Computed values

Crystal	Symmetry	Functional	Formation enthalpy [eV/atom]	measured
CuB2O4	I-42d	r2SCAN+rVV10	-2.13	-
LuCo3B2	P6/mmm	r2SCAN meta-GGA	-0.44	-
hexagonal ErSi2	-	BEEF-vdW	-0.45	-
GdAg2	I4/mmm	PBE0	-0.27	-
K2CuGa3Se6	C2/c	r2SCAN+D4	-0.94	-
ScCu2	I4/mmm	r2SCAN meta-GGA	-0.25	-
CsCl-type FeAl	-	revPBE+D3	-0.39	formation enthalpy = -50 kJ/mol (B2)
L21 Ni2MnIn	-	B3LYP	-0.24	formation enthalpy = -98 kJ/mol (give or take 0.021, by direct reaction calorimetry)
rock-salt TiC	Fm-3m	revTPSS	-0.97	formation enthalpy = -185 kJ/mol (NaCl type, 298 K)
UB4	P4/mbm	vdW-DF2	-0.51	formation enthalpy = -245.7 kJ/mol (298 K)
CsCl-type YRh	-	DFT (PBEsol)	-0.81	formation enthalpy = -152 kJ/mol
gamma-CsPbI3	-	r2SCAN0	-1.25	formation enthalpy = -538.9 kJ/mol (solution calorimetry in DMSO)
K3NaSn3Se8	P4/nbm	BEEF-vdW	-0.81	-
delafossite LaCuO2	R-3m	DFT (PBE)	-2.31	-
CrCl2	Pnnm	vdW-DF-cx	-1.05	formation enthalpy = -94.5 kcal/mol, or -1.37 eV/atom (orthorhombic, 298 K)
Ta5Ge3	I4/mcm	r2SCANh	-0.47	-